Calculated properties

When Ba2RhAuAs2 (barium rhodium gold arsenide) (P-6m2) is calculated with r²SCAN+rVV10, the abs(m_spin) on Rh (SOC) is 0.34 μB. When intermetallic Sr2Pd3AgSn4 (P-4m2) is calculated with r2SCAN, the N(EF) including spin-orbit coupling is 0.44 per eV per atom. We ran r2SCAN on intermetallic La8IrAg2 (C2/m) and found that its occupation n_5d per La atom is 2.3, its EF-referenced center of mass of the occupied La 5d partial DOS is -1.30 eV, its occupation n_4f per La atom is 0.1, its EF-referenced center of mass of the occupied La 4f partial DOS is -1.17 eV, its occupation n_5d per Ir atom is 7.9 and its EF-referenced center of mass of the occupied Ir 5d partial DOS is -2.62 eV. When HfOs2 (P63/mmc) is calculated with r2SCAN (remark: metallic, and in good metals electrons carry most of the heat), the B/G ratio is 2.97, the longitudinal elastic wave velocity (vl) is 4.73 km s⁻¹, the shear-wave speed cs is 2.28 km s⁻¹, the mean sound velocity vm is 2.56 km s⁻¹, the Debye temperature is 300 K and the minimum lattice thermal conductivity is 0.80 W/(m K). When it is measured, the Debye temperature is 318 K (polycrystal, calorimetric, low-temperature heat capacity). We ran r2SCAN on CeRhSb (Pnma) and found that its imaginary part of the dielectric constant due to interband transitions at 0.5 eV is 34, its imaginary part of the dielectric constant due to interband transitions at 0.75 eV is 15, its imaginary part of the dielectric constant due to interband transitions at 1 eV is 21, its imaginary part of the dielectric constant due to interband transitions at 1.25 eV is 20, its imaginary part of the dielectric constant due to interband transitions at 1.5 eV is 17 and its imaginary part of the dielectric constant due to interband transitions at 2 eV is 17. We ran r2SCAN on TaNbSi (Fmmm) and found that its D(EF) is 0.52 per eV per atom. We ran r2SCAN on La2Cu2O2TeSe (P4mm) and found that its occupation n_2p per O atom is 4.7, its O 2p-band center vs. VBM (occupied states) is -3.92 eV, its occupation n_5s per Te atom is 1.7, its Te 5s-band center vs. VBM (occupied states) is -11.70 eV, its occupation n_5p per Te atom is 4.8 and its Te 5p-band center vs. VBM (occupied states) is -3.19 eV. We ran r²SCAN+rVV10 on LaCuTeSe (P2_1/c) and found that its Cu NQCC (absolute value) is 5.66 MHz, its max. NQR freq. (Cu) is 3.10 MHz, its main component Vzz of the EFG tensor at Te is 23.7 ×10²¹ V/m², its ηQ(Te) is 0.50, its main component Vzz of the EFG tensor at Se is 7.93 ×10²¹ V/m² and its ηQ(Se) is 0.50. When Sn7Cl2F12 (P-6) is calculated with r2SCAN, the occupation n_5s per Sn atom is 1.8, the Sn 5s-band center vs. VBM (occupied states) is -3.73 eV, the occupation n_5p per Sn atom is 0.8, the Sn 5p-band center vs. VBM (occupied states) is -4.14 eV, the occupation n_3p per Cl atom is 5.5 and the Cl 3p-band center vs. VBM (occupied states) is -2.02 eV. When Ti4GaAs (titanium gallium arsenide) (P4/mcc) is calculated with r2SCAN, the elastic constant C11 is 231 GPa, the elastic constant C12 is 87.1 GPa, the elastic constant C13 is 79.5 GPa, the elastic constant C33 is 257 GPa, the elastic constant C44 is 114 GPa and the elastic constant C66 is 83.0 GPa. When intermetallic Sc3CoNi (Pmmn) is calculated with r2SCAN, the average atomic basin volume of scandium from Bader analysis is 12.6 Å^3, the average atomic basin volume of cobalt from Bader analysis is 25.4 Å^3 and the average atomic basin volume of nickel from Bader analysis is 25.3 Å^3. When TiTaNb2 (P4/mmm) is calculated with r2SCAN, the CIE L* is 75, the a* value is 5, the b* (CIELAB color) is 0.00 and the chroma (C*ab) is 5.